Relaxed structures from a DFT study of C on O's site in In2O3 (Ia-3)

They can include metastable forms and reference structures, such as a clean host or a free molecule. Learned potentials proposed many of the starting structures, and made any amorphous part.

A periodic cell (CIn32O47, charge +5, atomic moments summing to 0.6 μB), relaxed in r2SCAN with forces of up to 0.32 eV/Å left:
80
Lattice="0 0 -10.1568 0 10.1568 0 10.1568 0 0" pbc="T T T"
In 5.074 5.108 -10.155
In 7.608 2.209 -10.149
In 10.138 5.115 -10.119
In 7.611 7.269 -10.141
In 2.552 7.927 -10.092
In 5.137 10.133 -10.105
O 3.65 1.373 -9.274
O 6.506 3.754 -9.207
O 8.733 8.809 -9.18
O 1.395 6.468 -9.148
O 6.061 6.491 -8.857
O 9.194 1.423 -8.823
O 0.97 3.678 -8.832
O 6.423 0.98 -8.722
O 3.728 4.134 -8.713
O 8.814 6.054 -8.692
O 4.086 8.743 -8.695
O 1.307 9.269 -8.713
In 5.111 2.585 -8.038
In 10.12 7.621 -7.927
In 2.878 0.084 -7.785
In 2.195 5.132 -7.663
In 7.937 10.127 -7.67
In 7.254 5.082 -7.645
In 9.953 2.738 -7.393
In 5.161 7.546 -7.355
O 4.141 1.383 -6.529
O 8.755 4.182 -6.456
O 3.751 6.138 -6.513
O 6.358 9.143 -6.542
O 5.989 3.653 -6.409
O 0.96 6.482 -6.385
O 9.114 8.738 -6.382
O 8.741 1.408 -6.106
O 1.355 3.662 -6.118
O 6.504 6.413 -6.069
O 1.641 0.557 -5.844
O 3.263 9.077 -5.74
In 2.803 2.478 -5.335
In 5.243 0.074 -5.168
In 7.591 2.932 -5.086
In 5.131 5.127 -5.067
In 10.121 5.092 -5.051
In 2.523 7.102 -5.058
In 9.829 0.018 -5.025
In 7.573 7.89 -5.048
C 2.425 9.895 -4.99
O 1.58 9.114 -4.207
O 3.186 0.577 -4.131
O 6.411 1.417 -4.065
O 8.721 6.401 -4.062
O 3.744 3.694 -4.024
O 9.267 3.56 -3.762
O 6.014 8.788 -3.765
O 6.498 4.186 -3.675
O 4.095 6.489 -3.732
O 1.305 6.14 -3.605
O 8.814 9.133 -3.562
In 10.062 7.554 -2.762
In 5.272 2.757 -2.736
In 7.231 -0.001 -2.491
In 2.861 5.127 -2.476
In 7.969 5.093 -2.486
In 2.261 10.13 -2.252
In 5.106 7.603 -2.191
In 10.091 2.62 -2.109
O 8.807 0.984 -1.449
O 1.318 4.155 -1.413
O 6.404 6.049 -1.435
O 0.983 8.705 -1.354
O 6.029 1.429 -1.324
O 4.093 3.702 -1.319
O 9.157 6.488 -1.272
O 3.8 9.187 -1.348
O 1.38 1.4 -1.066
O 3.655 6.454 -0.954
O 6.508 8.811 -0.96
O 8.708 3.762 -0.939
In 2.532 2.943 -0.011
In 10.094 10.14 -0.021

A periodic cell (CIn32O47, charge +6), relaxed in r2SCAN with forces of up to 0.36 eV/Å left:
80
Lattice="0 0 -10.1568 0 10.1568 0 10.1568 0 0" pbc="T T T"
In 5.106 0.026 -10.147
In 7.602 2.23 -10.108
In 5.064 5.12 -10.131
In 7.567 7.299 -10.122
In 2.604 7.937 -10.071
In 0.024 10.153 -10.03
O 3.664 1.386 -9.256
O 6.536 3.786 -9.198
O 1.409 6.416 -9.189
O 8.728 8.795 -9.196
O 0.978 3.655 -8.837
O 8.801 5.943 -8.751
O 6.037 6.542 -8.791
O 4.099 8.78 -8.788
O 6.417 0.992 -8.719
O 3.74 4.132 -8.745
O 9.172 1.431 -8.647
O 1.268 9.25 -8.415
In 10.065 7.507 -8.105
In 5.097 2.596 -8.037
In 3.005 0.133 -7.692
In 2.269 5.156 -7.669
In 7.884 10.077 -7.669
In 7.252 5.112 -7.619
In 5.056 7.643 -7.281
In 0.054 2.619 -7.24
O 4.188 1.475 -6.461
O 5.983 3.742 -6.473
O 3.766 6.097 -6.482
O 9.103 8.663 -6.48
O 6.339 9.21 -6.479
O 1.385 1.102 -6.361
O 1.018 6.837 -6.369
O 8.815 4.09 -6.289
O 1.44 3.893 -6.06
O 6.546 6.443 -6.04
O 3.448 8.932 -5.977
In 0.832 9.303 -5.913
O 8.693 1.23 -5.838
In 2.72 2.386 -5.228
In 7.383 2.95 -5.17
In 0.043 5.333 -5.223
In 5.147 5.163 -5.059
In 7.59 7.994 -5.123
In 5.02 0.022 -5.045
In 2.711 7.207 -4.963
C 9.1 1.027 -4.593
O 6.401 1.411 -4.107
O 3.767 3.808 -4.114
O 9.574 2.113 -4.02
O 8.829 6.57 -4.035
O 1.406 8.782 -3.974
O 8.984 10.065 -4.02
O 3.518 1.062 -3.691
O 6.592 4.166 -3.652
O 1.396 5.98 -3.673
O 4.215 6.526 -3.676
O 6.216 8.807 -3.701
In 5.061 2.587 -2.834
In 0.21 7.483 -2.711
In 2.928 5.07 -2.495
In 7.889 5.266 -2.473
In 2.282 10.063 -2.451
In 7.206 0.104 -2.446
In 5.121 7.663 -2.15
In 10.105 2.46 -1.978
O 1.296 4.058 -1.486
O 6.385 6.112 -1.372
O 3.803 9.181 -1.39
O 8.791 0.906 -1.28
O 6.032 1.493 -1.317
O 4.107 3.688 -1.329
O 9.195 6.521 -1.285
O 1.025 8.719 -1.203
O 1.431 1.293 -1.056
O 8.679 3.751 -1.149
O 3.637 6.432 -0.96
O 6.528 8.866 -0.948
In 2.552 2.909 -0.028
In 10.153 5.03 -0.021

A periodic cell (CIn32O47, charge +5, atomic moments summing to 0.7 μB), relaxed in r2SCAN with forces of up to 0.38 eV/Å left:
80
Lattice="0 0 -10.1568 0 10.1568 0 10.1568 0 0" pbc="T T T"
In 5.106 0.028 -10.147
In 7.608 2.231 -10.109
In 5.067 5.121 -10.129
In 7.57 7.297 -10.124
In 2.601 7.942 -10.07
In 0.027 0.001 -10.032
O 3.665 1.388 -9.254
O 6.535 3.785 -9.197
O 1.412 6.415 -9.188
O 8.73 8.794 -9.2
O 0.978 3.654 -8.836
O 8.801 5.942 -8.752
O 6.039 6.543 -8.79
O 4.102 8.783 -8.788
O 6.416 0.994 -8.719
O 9.17 1.428 -8.652
O 3.74 4.136 -8.741
O 1.272 9.245 -8.424
In 10.067 7.503 -8.102
In 5.095 2.597 -8.032
In 3 0.134 -7.689
In 2.263 5.154 -7.66
In 7.883 10.072 -7.673
In 7.254 5.109 -7.616
In 5.055 7.643 -7.278
In 0.051 2.618 -7.243
O 4.185 1.477 -6.458
O 5.98 3.74 -6.47
O 3.765 6.097 -6.479
O 9.096 8.655 -6.486
O 6.34 9.21 -6.479
O 1.383 1.102 -6.371
O 1.015 6.825 -6.367
O 8.809 4.081 -6.304
O 1.437 3.89 -6.055
O 6.543 6.441 -6.04
O 3.458 8.93 -5.98
O 8.688 1.216 -5.851
In 0.822 9.303 -5.913
In 2.711 2.384 -5.219
In 7.387 2.954 -5.165
In 0.038 5.324 -5.207
In 5.142 5.161 -5.057
In 7.588 7.991 -5.119
In 5.021 0.023 -5.042
In 2.707 7.212 -4.961
C 9.099 1.015 -4.608
O 6.408 1.41 -4.106
O 3.761 3.81 -4.108
O 9.572 2.102 -4.039
O 8.823 6.579 -4.031
O 1.408 8.79 -3.974
O 8.982 10.055 -4.031
O 3.53 1.064 -3.688
O 1.4 5.992 -3.663
O 4.216 6.528 -3.675
O 6.21 8.808 -3.698
O 6.577 4.164 -3.648
In 5.062 2.588 -2.835
In 0.203 7.493 -2.711
In 2.928 5.076 -2.491
In 7.897 5.26 -2.479
In 2.281 10.071 -2.452
In 7.211 0.102 -2.447
In 5.123 7.664 -2.15
In 10.113 2.467 -1.998
O 1.301 4.065 -1.482
O 6.39 6.108 -1.375
O 3.804 9.185 -1.391
O 8.797 0.907 -1.29
O 6.035 1.493 -1.315
O 4.11 3.689 -1.324
O 9.198 6.522 -1.279
O 1.027 8.725 -1.201
O 1.432 1.3 -1.053
O 8.682 3.747 -1.144
O 3.644 6.437 -0.954
O 6.528 8.866 -0.945
In 2.551 2.912 -0.024
In 10.155 5.03 -0.021

A periodic cell (CIn32O47, charge +4), relaxed in r2SCAN with forces of up to 0.35 eV/Å left:
80
Lattice="0 0 -10.1568 0 10.1568 0 10.1568 0 0" pbc="T T T"
In 7.621 2.207 -10.154
In 10.139 5.101 -10.133
In 7.613 7.277 -10.143
In 2.535 7.94 -10.111
In 5.123 10.142 -10.113
O 3.664 1.383 -9.263
O 6.513 3.761 -9.215
O 1.388 6.472 -9.154
O 8.722 8.81 -9.151
O 6.059 6.497 -8.858
O 9.198 1.43 -8.811
O 0.969 3.688 -8.826
O 6.431 0.981 -8.723
O 3.731 4.14 -8.722
O 8.818 6.065 -8.695
O 4.087 8.742 -8.711
O 1.31 9.259 -8.717
In 5.116 2.588 -8.035
In 10.122 7.642 -7.897
In 2.881 0.086 -7.79
In 2.193 5.132 -7.669
In 7.255 5.096 -7.647
In 7.962 10.154 -7.635
In 9.953 2.744 -7.385
In 5.159 7.558 -7.353
O 4.139 1.406 -6.521
O 8.756 4.201 -6.468
O 3.756 6.131 -6.522
O 6.373 9.149 -6.55
O 5.999 3.672 -6.419
O 0.958 6.468 -6.389
O 9.17 8.817 -6.326
O 8.725 1.439 -6.101
O 1.357 3.66 -6.116
O 6.508 6.433 -6.065
O 1.671 0.496 -5.874
O 3.306 9.035 -5.791
In 2.745 2.425 -5.281
In 5.252 0.081 -5.177
In 7.587 2.952 -5.085
In 5.127 5.128 -5.074
In 10.117 5.09 -5.051
In 2.522 7.082 -5.06
In 7.604 7.92 -5.054
C 2.459 9.832 -5.025
In 9.853 0.157 -4.873
O 3.227 0.509 -4.161
O 1.635 9.031 -4.242
O 6.417 1.421 -4.064
O 8.717 6.402 -4.07
O 3.739 3.683 -4.033
O 9.227 3.609 -3.76
O 6.006 8.79 -3.769
O 6.478 4.194 -3.672
O 4.093 6.474 -3.731
O 1.3 6.123 -3.603
O 8.787 9.107 -3.538
In 10.056 7.548 -2.772
In 5.262 2.752 -2.744
In 2.856 5.113 -2.478
In 7.974 5.082 -2.486
In 7.222 10.149 -2.485
In 2.194 0.013 -2.287
In 10.117 2.547 -2.187
In 5.085 7.617 -2.198
O 8.788 0.958 -1.425
O 1.318 4.129 -1.427
O 6.404 6.056 -1.438
O 0.964 8.703 -1.363
O 3.761 9.219 -1.371
O 6.022 1.433 -1.327
O 4.094 3.7 -1.317
O 9.153 6.483 -1.271
O 1.368 1.383 -0.969
O 8.738 3.729 -0.966
O 3.649 6.459 -0.96
O 6.484 8.807 -0.953
In 2.524 2.938 -0.006
In 5.074 5.113 -0.005
In 10.087 10.135 -0.005

A periodic cell (CIn64O95, charge +6), relaxed in r2SCAN with forces of up to 0.17 eV/Å left:
160
Lattice="-10.1568 -10.1568 0 -10.1568 0 -10.1568 0 -10.1568 -10.1568" pbc="T T T"
In -15.259 -15.224 -20.264
In -10.136 -10.13 -20.248
O -11.568 -11.53 -19.4
O -16.563 -16.217 -18.856
O -14.267 -13.805 -18.943
In -12.424 -10.268 -17.873
In -13.044 -15.252 -17.767
In -15.257 -12.697 -17.421
In -10.11 -7.593 -17.395
O -11.211 -11.676 -16.687
O -16.137 -18.893 -16.613
O -14.254 -16.653 -16.564
O -16.566 -14.249 -16.624
O -13.903 -11.116 -16.647
O -8.774 -9.118 -16.522
O -18.905 -16.534 -16.162
O -13.784 -13.899 -16.209
In -9.339 -11.07 -16.095
O -11.585 -8.953 -16.007
In -17.6 -17.989 -15.374
In -10.156 -15.183 -15.253
In -12.707 -12.368 -15.302
In -12.696 -17.417 -15.21
In -15.193 -15.2 -15.221
In -17.744 -12.987 -15.193
In -5.12 -10.173 -15.208
C -11.17 -9.148 -14.771
O -16.614 -16.535 -14.267
O -13.821 -8.784 -14.281
O -13.885 -18.966 -14.25
O -11.49 -13.67 -14.19
O -8.736 -11.567 -14.175
O -11.266 -10.271 -14.204
O -10.696 -8.065 -14.2
O -11.113 -16.566 -13.881
O -16.172 -13.763 -13.888
O -14.065 -11.543 -13.87
O -6.645 -9.132 -13.859
O -13.872 -16.18 -13.794
O -18.982 -14.272 -13.805
O -8.742 -14.349 -13.812
In -15.225 -17.748 -13.018
In -9.983 -12.881 -12.9
In -17.42 -15.216 -12.705
In -12.348 -15.226 -12.658
In -2.886 -10.146 -12.668
In -7.887 -10.297 -12.644
In -13.101 -10.109 -12.631
In -12.453 -4.943 -12.639
In -10.162 -17.758 -12.334
In -15.195 -12.695 -12.347
In -5.079 -12.682 -12.31
In -10.204 -7.72 -12.149
O -8.869 -6.115 -11.676
O -13.879 -14.253 -11.563
O -16.543 -11.134 -11.587
O -11.498 -19.342 -11.515
O -8.812 -16.211 -11.541
O -9.169 -11.62 -11.457
O -6.392 -11.159 -11.537
O -11.519 -9.298 -11.518
O -14.26 -8.71 -11.487
O -4.131 -8.724 -11.488
O -6.078 -6.496 -11.512
O -11.137 -3.646 -11.491
O -11.118 -13.841 -11.43
O -19.317 -11.584 -11.377
O -8.717 -8.885 -11.272
O -11.648 -6.446 -11.33
O -11.576 -16.586 -11.095
O -16.659 -13.911 -11.134
O -6.521 -13.902 -11.1
O -13.79 -11.498 -11.112
O -3.657 -11.479 -11.109
In -15.228 -15.236 -10.168
In -17.736 -12.381 -10.158
In -15.214 -10.17 -10.164
In -7.608 -7.286 -10.191
In -10.155 -5.114 -10.226
In -12.749 -2.876 -10.152
In -7.614 -17.424 -10.142
In -10.16 -15.271 -10.099
In -12.698 -13.048 -10.116
In -7.587 -12.386 -10.07
In -10.165 -10.219 -10.092
In -5.082 -10.149 -10.139
In -12.713 -7.974 -10.123
In -2.551 -7.953 -10.143
O -8.752 -13.9 -9.159
O -16.606 -8.789 -9.226
O -6.553 -8.827 -9.212
O -13.774 -6.404 -9.21
O -3.658 -6.418 -9.177
O -8.727 -3.763 -9.208
O -11.601 -11.515 -9.134
O -9.201 -6.519 -8.885
O -9.162 -16.668 -8.76
O -14.276 -13.803 -8.81
O -16.227 -11.588 -8.819
O -6.047 -11.559 -8.781
O -11.114 -8.717 -8.83
O -6.431 -6.042 -8.768
O -11.532 -4.208 -8.824
O -11.483 -14.302 -8.651
O -8.814 -11.125 -8.705
O -13.889 -9.204 -8.724
O -3.754 -9.175 -8.726
O -1.001 -8.767 -8.637
O -8.903 -0.932 -8.415
In -10.238 -2.693 -8.119
In -15.169 -7.593 -7.979
In -5.134 -7.616 -8.007
In -10.174 -12.676 -7.933
In -17.309 -10.077 -7.709
In -7.934 -5.077 -7.652
In -7.914 -15.184 -7.628
In -12.377 -10.154 -7.572
In -7.289 -10.133 -7.587
In -2.903 -5.061 -7.627
In -10.158 -7.597 -7.274
In -5.083 -2.541 -7.284
O -13.972 -11.139 -6.489
O -8.828 -9.149 -6.472
O -4.191 -6.447 -6.484
O -11.475 -6.005 -6.485
O -6.401 -4.104 -6.513
O -9.135 -13.737 -6.423
O -11.159 -11.579 -6.37
O -6.045 -8.705 -6.419
O -9.19 -3.413 -6.352
O -1.36 -6.142 -6.327
O -8.711 -6.332 -6.082
O -6.49 -11.471 -6.017
O -11.597 -8.799 -6.029
O -3.64 -3.744 -6.026
O -6.707 -1.286 -6.01
In -10.111 -15.088 -5.175
In -2.774 -7.23 -5.189
In -12.72 -12.353 -5.051
In -5.094 -10.141 -5.074
In -7.623 -7.929 -5.073
In -5.065 -5.065 -5.068
In -10.169 -10.141 -5.042
In -7.479 -3.02 -4.994
O -6.446 -6.421 -4.101
O -1.416 -3.859 -4.094
O -8.744 -11.485 -4.04
O -9.186 -8.705 -3.709
O -3.619 -6.058 -3.653
O -5.973 -3.706 -3.678
O -4.151 -1.415 -3.724
O -11.521 -11.18 -3.613
O -6.41 -9.188 -3.64
In -5.102 -7.626 -2.852
In -10.13 -12.674 -2.822
In -7.949 -10.134 -2.498
In -7.236 -5.135 -2.477
O -3.796 -4.085 -1.379
O -6.019 -6.512 -1.305
O -8.736 -8.825 -0.912

A periodic cell (CIn64O95, charge +5, atomic moments summing to 0.6 μB), relaxed in r2SCAN with forces of up to 0.18 eV/Å left:
160
Lattice="-10.1568 -10.1568 0 -10.1568 0 -10.1568 0 -10.1568 -10.1568" pbc="T T T"
O -11.57 -11.487 -19.341
O -14.276 -13.797 -18.983
O -16.58 -16.202 -18.918
In -13.045 -15.222 -17.791
In -12.392 -10.183 -17.817
In -15.254 -12.695 -17.441
O -16.154 -18.938 -16.695
O -13.904 -11.13 -16.66
O -14.317 -16.669 -16.575
O -16.588 -14.291 -16.647
O -11.166 -11.563 -16.539
O -18.956 -16.702 -16.302
O -11.519 -8.735 -16.281
O -13.816 -13.902 -16.229
O -8.493 -9.626 -16.02
O -6.869 -11.256 -15.918
In -17.509 -17.864 -15.498
In -12.702 -17.408 -15.268
In -15.21 -15.188 -15.239
In -10.197 -15.244 -15.238
In -17.784 -13.035 -15.233
In -12.754 -12.395 -15.228
C -7.711 -10.447 -15.169
In -10.467 -10.121 -15.174
In -10.155 -5.066 -15.219
O -8.552 -11.229 -14.387
O -11.596 -13.893 -14.251
O -6.953 -9.605 -14.307
O -13.777 -8.835 -14.287
O -13.939 -18.889 -14.222
O -16.573 -16.664 -14.174
O -11.139 -16.661 -13.903
O -16.219 -13.846 -13.882
O -14.262 -11.582 -13.889
O -11.044 -6.591 -13.926
O -13.848 -16.134 -13.848
O -18.971 -14.291 -13.82
O -8.844 -14.165 -13.767
O -11.468 -11.179 -13.717
In -10.244 -12.773 -12.951
In -15.05 -17.568 -12.898
In -12.344 -15.242 -12.671
In -13.076 -10.156 -12.674
In -2.886 -10.168 -12.68
In -12.356 -5.064 -12.683
In -17.46 -15.199 -12.648
In -10.156 -17.779 -12.374
In -15.244 -12.707 -12.35
In -5.049 -12.696 -12.372
In -7.935 -10.181 -12.442
In -10.22 -7.545 -12.273
O -11.522 -19.333 -11.591
O -8.824 -16.183 -11.62
O -13.914 -14.287 -11.593
O -6.361 -11.108 -11.575
O -11.485 -9.192 -11.602
O -19.343 -11.575 -11.482
O -9.187 -11.616 -11.54
O -16.578 -11.129 -11.544
O -14.257 -8.72 -11.503
O -4.132 -8.739 -11.495
O -6.078 -6.478 -11.469
O -8.828 -6.029 -11.544
O -11.125 -3.644 -11.49
O -11.16 -13.837 -11.45
O -6.496 -13.868 -11.153
O -8.771 -8.764 -11.208
O -11.578 -16.588 -11.129
O -16.671 -13.882 -11.099
O -13.812 -11.513 -11.124
O -3.654 -11.489 -11.133
O -11.605 -6.388 -11.115
In -7.609 -17.409 -10.226
In -10.159 -15.241 -10.169
In -12.702 -13.054 -10.159
In -17.796 -12.347 -10.158
In -15.205 -10.165 -10.182
In -12.698 -7.953 -10.161
In -2.549 -7.954 -10.165
In -12.697 -2.872 -10.156
In -7.593 -12.385 -10.118
In -10.205 -10.177 -10.145
In -5.057 -10.165 -10.11
In -7.633 -7.237 -10.112
In -5.091 -5.072 -10.148
In -10.174 -5.036 -10.125
O -16.626 -8.782 -9.261
O -8.746 -13.891 -9.203
O -11.595 -11.517 -9.191
O -6.537 -8.814 -9.214
O -13.786 -6.39 -9.214
O -3.673 -6.432 -9.194
O -8.746 -3.686 -9.146
O -9.17 -16.648 -8.856
O -14.239 -13.837 -8.862
O -6.063 -11.573 -8.811
O -8.831 -11.126 -8.773
O -11.126 -8.728 -8.83
O -0.977 -8.736 -8.825
O -9.21 -6.484 -8.81
O -11.491 -14.293 -8.723
O -16.21 -11.587 -8.727
O -13.89 -9.197 -8.741
O -3.743 -9.17 -8.732
O -6.425 -6.022 -8.701
O -11.502 -4.075 -8.707
O -8.841 -0.88 -8.681
In -15.179 -7.571 -8.055
In -10.173 -12.712 -7.955
In -5.104 -7.617 -7.953
In -10.175 -2.514 -7.938
In -17.394 -10.094 -7.804
In -7.945 -15.197 -7.677
In -12.343 -10.162 -7.64
In -7.308 -10.149 -7.614
In -7.98 -5.066 -7.624
In -2.895 -5.092 -7.644
In -0.192 -7.422 -7.418
In -4.989 -2.616 -7.36
In -10.171 -7.616 -7.271
O -13.955 -11.177 -6.569
O -8.851 -9.175 -6.508
O -11.517 -6.052 -6.519
O -1.38 -5.98 -6.457
O -6.398 -4.001 -6.542
O -9.186 -13.86 -6.43
O -11.157 -11.589 -6.424
O -6.072 -8.733 -6.427
O -4.112 -6.5 -6.425
O -9.207 -3.633 -6.388
O -6.521 -11.505 -6.054
O -3.644 -3.745 -6.059
O -11.647 -8.839 -6.038
O -8.736 -6.38 -6.038
In -15.047 -10.094 -5.177
In -12.678 -12.387 -5.074
In -10.168 -10.157 -5.074
In -5.099 -10.156 -5.088
In -7.628 -7.951 -5.08
In -2.562 -7.256 -5.068
In -5.052 -5.086 -5.081
In -7.624 -3.077 -5.071
O -8.751 -11.511 -4.098
O -6.503 -6.386 -4.129
O -1.423 -3.764 -4.091
O -6.038 -3.647 -3.758
O -4.143 -1.376 -3.785
O -11.53 -11.134 -3.663
O -6.411 -9.175 -3.651
O -9.188 -8.738 -3.747
O -3.71 -6.05 -3.653
In -10.159 -12.69 -2.869
In -5.077 -7.616 -2.893
In -7.953 -10.153 -2.543
In -7.262 -5.075 -2.531
O -6.028 -6.483 -1.359
O -3.735 -4.086 -1.443
O -8.741 -8.807 -0.977
In -10.175 -10.148 -0.038
In -5.068 -5.052 -0.023

A periodic cell (CIn32O47, charge +4), relaxed in r2SCAN with forces of up to 0.41 eV/Å left:
80
Lattice="0 0 -10.1568 0 10.1568 0 10.1568 0 0" pbc="T T T"
In 5.104 0.03 -10.148
In 7.613 2.23 -10.109
In 5.071 5.121 -10.129
In 7.575 7.294 -10.129
In 2.599 7.945 -10.069
In 0.029 0.004 -10.035
O 3.667 1.389 -9.25
O 6.532 3.784 -9.197
O 1.417 6.414 -9.186
O 8.733 8.792 -9.204
O 0.978 3.653 -8.835
O 8.8 5.942 -8.753
O 6.041 6.545 -8.791
O 4.105 8.785 -8.788
O 6.415 0.994 -8.719
O 9.167 1.425 -8.658
O 3.741 4.14 -8.737
O 1.274 9.24 -8.431
In 10.069 7.499 -8.098
In 5.094 2.597 -8.026
In 2.996 0.133 -7.687
In 2.257 5.152 -7.651
In 7.881 10.067 -7.677
In 7.256 5.107 -7.615
In 5.054 7.644 -7.276
In 0.048 2.617 -7.246
O 4.181 1.478 -6.455
O 5.978 3.739 -6.466
O 3.763 6.099 -6.477
O 9.089 8.646 -6.492
O 6.34 9.21 -6.479
O 1.381 1.101 -6.382
O 1.01 6.811 -6.363
O 8.804 4.074 -6.321
O 1.436 3.886 -6.051
O 6.54 6.438 -6.041
O 3.47 8.926 -5.983
O 8.681 1.204 -5.866
In 0.812 9.303 -5.912
In 2.701 2.38 -5.209
In 7.394 2.962 -5.157
In 0.034 5.309 -5.185
In 5.137 5.16 -5.056
In 7.585 7.989 -5.115
In 5.024 0.024 -5.041
In 2.704 7.218 -4.959
C 9.096 1.004 -4.625
O 6.415 1.411 -4.105
O 9.568 2.091 -4.058
O 3.755 3.813 -4.104
O 8.818 6.59 -4.026
O 1.41 8.8 -3.973
O 8.976 10.046 -4.043
O 3.542 1.065 -3.686
O 1.405 6.007 -3.652
O 4.217 6.532 -3.675
O 6.205 8.81 -3.696
O 6.561 4.164 -3.644
In 5.063 2.591 -2.836
In 0.197 7.505 -2.711
In 2.928 5.081 -2.489
In 7.91 5.251 -2.485
In 2.278 10.082 -2.453
In 7.214 0.102 -2.448
In 5.125 7.664 -2.15
In 10.12 2.476 -2.018
O 1.308 4.072 -1.474
O 6.397 6.104 -1.379
O 3.804 9.189 -1.393
O 8.803 0.91 -1.301
O 6.036 1.493 -1.314
O 4.112 3.69 -1.32
O 9.202 6.524 -1.273
O 1.03 8.73 -1.2
O 8.687 3.742 -1.136
O 1.431 1.308 -1.046
O 3.652 6.441 -0.949
O 6.528 8.866 -0.942
In 2.551 2.915 -0.02
In 0.001 5.03 -0.019

A periodic cell (CIn32O47, charge +6), relaxed in r2SCAN with forces of up to 0.43 eV/Å left:
80
Lattice="0 0 -10.1568 0 10.1568 0 10.1568 0 0" pbc="T T T"
In 0.026 0.007 -10.078
In 5.096 0.034 -10.146
In 7.596 2.243 -10.122
In 5.06 5.134 -10.144
In 7.576 7.316 -10.124
In 2.601 7.957 -10.088
O 3.639 1.378 -9.249
O 6.527 3.793 -9.214
O 1.419 6.425 -9.203
O 8.739 8.817 -9.204
O 0.979 3.661 -8.86
O 3.736 4.135 -8.767
O 6.04 6.549 -8.806
O 4.108 8.782 -8.802
O 6.415 1.006 -8.732
O 9.171 1.434 -8.671
O 8.814 5.99 -8.748
O 1.299 9.255 -8.547
In 5.079 2.596 -8.053
In 10.108 7.557 -8.101
In 2.974 0.094 -7.676
In 7.256 5.115 -7.651
In 2.264 5.158 -7.69
In 7.884 10.089 -7.694
In 0.051 2.635 -7.281
In 5.059 7.65 -7.297
O 4.185 1.466 -6.478
O 5.971 3.743 -6.493
O 3.765 6.084 -6.511
O 9.09 8.681 -6.47
O 6.376 9.21 -6.493
O 1.374 1.081 -6.359
O 1.014 6.822 -6.385
O 8.81 4.118 -6.347
O 1.44 3.87 -6.086
O 6.532 6.426 -6.066
O 3.55 8.909 -5.996
O 8.742 1.316 -5.834
In 0.688 9.397 -5.726
In 2.738 2.388 -5.253
In 7.38 2.988 -5.185
In 0.043 5.317 -5.249
In 5.054 0.028 -5.068
In 5.131 5.162 -5.078
In 7.577 7.941 -5.149
In 2.714 7.212 -5.015
C 9.216 1.23 -4.607
O 6.438 1.406 -4.119
O 3.766 3.808 -4.125
O 9.424 0.13 -4.035
O 9.438 2.393 -4.021
O 8.838 6.561 -4.049
O 1.493 8.722 -3.963
O 3.535 1.062 -3.714
O 6.573 4.181 -3.659
O 1.402 5.95 -3.708
O 4.221 6.542 -3.7
O 6.285 8.812 -3.707
In 5.066 2.592 -2.849
In 0.245 7.437 -2.712
In 2.937 5.082 -2.511
In 7.883 5.267 -2.475
In 2.296 10.072 -2.466
In 7.207 0.12 -2.445
In 5.128 7.671 -2.164
In 10.109 2.511 -1.99
O 1.302 4.092 -1.483
O 6.388 6.127 -1.378
O 3.815 9.194 -1.407
O 8.793 0.93 -1.322
O 6.025 1.502 -1.324
O 4.111 3.696 -1.345
O 9.191 6.527 -1.295
O 1.025 8.728 -1.247
O 1.428 1.316 -1.103
O 8.676 3.772 -1.13
O 3.638 6.449 -0.979
O 6.53 8.881 -0.951
In 2.556 2.911 -0.045
In 10.151 5.057 -0.014
